First-principles data

Compound, Space group, Method, Calculated smallest direct gap [eV], observed
Ta2O5 (tantalum pentoxide), Pbam, HSE06@PBE, 4.824, "Ta2O5 (Amm2): band gap 4.0 eV (powder, diffuse reflectance)"